Computed values

Within HSE06@PBE, a sheet of SnHfO3 (space group R-3) (2 layers) is found to have a calculated Eg (direct) of 4.371 eV. Within DFT-LDA, a two-dimensional crystal of HfSe2 (space group P63/mmc, #194) (thickness of 3 layers) is found to have a calculated Eg (direct) of 0.823 eV. In the lab, bulk HfSe2 (1T, P-3m1) shows a smallest direct gap of 2.02 eV (reflectivity). Within HSE06@PBE, BiSSbTe2 (space group R3m, #160) is found to have a calculated Eg (direct) of 0.707 eV. a (010)-oriented ordered Cd0.5Zn0.5O surface (space group Cm, #8) (film 6.8 angstroms in thickness) was studied in DFT-LDA, where its calculated Eg (direct) equals 0.991 eV. Ga3NO3 (space group P63/m, #176) was studied in HSE06@PBE, where its calculated Eg (direct) equals 1.444 eV. Within HSEsol, a (11-20)-oriented Al2AsInP2 surface (space group P3m1, #156) (film 8.0 angstroms in thickness) is found to have a calculated Eg (direct) of 2.171 eV. Within HSE, a (11-20)-oriented AlAsBSb surface (space group R3m, #160) (film 7.8 angstroms in thickness) is found to have a calculated Eg (direct) of 1.536 eV. Within DFT-LDA, a two-dimensional crystal of SSeZr (space group C2/m, #12) (1-layer) is found to have a calculated Eg (direct) of 0.621 eV. Within r2SCAN+D3(BJ), a two-dimensional crystal of β-GaSe (space group P63/mmc, #194) (thickness of 2 layers) is found to have a calculated Eg (direct) of 2.088 eV. When bulk GaSe (P63/mmc) is measured, the smallest direct gap is 1.97 eV (powder, diffuse reflectance). FeSi-type RuSi was studied in GGA-PBE, where its calculated Eg (direct) equals 0.324 eV. Experiment gives it a band gap of 0.26 eV (electrical transport). Within HSE, a (0001)-oriented β-N4Si3 surface (film 7.3 angstroms in thickness) is found to have a calculated Eg (direct) of 3.224 eV. In experiments on bulk N4Si3 (γ, spinel, Fd-3m), the band gap is 5.05 eV (direct). Within HSE, a (10-10)-oriented 4H-CSi surface (5.3 Å film with H-terminated surfaces) is found to have a calculated Eg (direct) of 4.223 eV. When bulk CSi (cubic, F-43m) is measured, the smallest direct gap is 6.0 eV (300 K). Within HSE, the (001) surface of rock-salt CdS (space group Fm-3m) (13.6 Å film) is found to have a calculated Eg (direct) of 2.429 eV. In experiments on bulk CdS (greenockite, P63mc), the band gap is 2.4 eV. Within GGA-PBE, a (100)-oriented GaPSe4 surface (space group I-4, #82) (film 12.0 angstroms in thickness) is found to have a calculated Eg (direct) of 1.402 eV. Within GGA-PBEsol, a two-dimensional crystal of ordered W0.5Mo0.5SSe (space group Cm, #8) (thickness of 2 layers) is found to have a calculated Eg (direct) of 1.560 eV. As measured, W0.5Mo0.5SSe (alloy, P63/mmc) has an optical gap of 1.74 eV (nanostructure, UV-Vis absorbance). Within PW91, a (111)-oriented antifluorite Li2S surface (space group Fm-3m, #225) (film 13.2 angstroms in thickness) is found to have a calculated Eg (direct) of 3.655 eV. Within HSE, a (11-20)-oriented ordered Cd0.5Hg0.5Te surface (space group R3m, #160) (film 4.6 angstroms in thickness) is found to have a calculated Eg (direct) of 2.312 eV. Within HSE06@PBE, the (110) surface of monoclinic GaAlO3 (space group C2/m) (11.6 Å film) is found to have a calculated Eg (direct) of 3.736 eV. In experiments on GaAlO3 (alloy, R-3c), the band gap is 6.45 eV (film, XPS energy-loss onset). wurtzite InN (space group P63mc, #186) was studied in HSE, where its calculated Eg (direct) equals 0.601 eV. In experiments on it, the band gap is 0.7 eV (approximate). H2O6V2Zr (space group P-3m1, #164) was studied in PBE+D3(BJ), where its calculated Eg (direct) equals 2.766 eV. a (100)-oriented Al2Cl3Ga2P3 surface (space group C2, #5) (film 20.5 angstroms in thickness) was studied in HSE06@PBE, where its calculated Eg (direct) equals 2.057 eV. Within revPBE, Al3PAs2 (space group I-4m2) is found to have a calculated Eg (direct) of 1.873 eV. A sheet of Janus PtSSe (space group P3m1) (2 layers) was studied in PBE+D3(BJ), where its calculated Eg (direct) equals 0.899 eV. Within HSE06@PBE, ordered W0.5Mo0.5Se2 (space group Pmma, #51) is found to have a calculated Eg (direct) of 1.511 eV. Measurements on W0.5Mo0.5Se2 (alloy, P63/mmc) find a smallest direct gap of 1.56 eV (optical absorption at room temperature). Within HSE06@PBE, a (100)-oriented ordered Ga0.4Al0.6Sb surface (space group C2, #5) (film 19.4 angstroms in thickness) is found to have a calculated Eg (direct) of 0.976 eV. The (100) surface of ZrTiO4 (space group I-4m2) (7.7 Å film) was studied in HSE, where its calculated Eg (direct) equals 4.937 eV. Experimentally, bulk ZrTiO4 (alloy, Pbcn) has a band gap of 3.65 eV (diffuse reflectance at room temperature). Within DFT-LDA, a two-dimensional crystal of ordered Sn0.5Ge0.5F2 (space group P21, #4) (thickness of 2 layers) is found to have a calculated Eg (direct) of 3.949 eV. Within DFT-LDA, a (10-11)-oriented AlCoO3 surface (space group R-3, #148) (film 7.9 angstroms in thickness) (remark: doubtful: the gap is so narrow that the bands may be crossed or inverted) is found to have a calculated Eg (direct) of 0.083 eV. a (11-20)-oriented GaInMgO4 surface (space group R3m, #160) (film 8.5 angstroms in thickness) was studied in GGA-PBE, where its calculated Eg (direct) equals 1.642 eV. The (11-20) surface of AgBiAsI (space group R3m) (12.5 Å film) was studied in PBE+D3(BJ) (remark: doubtful: the cells may differ in a second way, such as a distortion that only some of them made, so their differences needn't come from the stated change), where its calculated Eg (direct) equals 0.981 eV. The (11-20) surface of Hg2SeTe (space group P3m1) (6.6 Å film) was studied in HSEsol, where its calculated Eg (direct) equals 1.782 eV. a (100)-oriented rutile O2Ti surface (film 11.5 angstroms in thickness) was studied in RPBE, where its calculated Eg (direct) equals 2.089 eV. Measurements on bulk O2Ti (rutile, P42/mnm) find a smallest direct gap of 3.2 eV.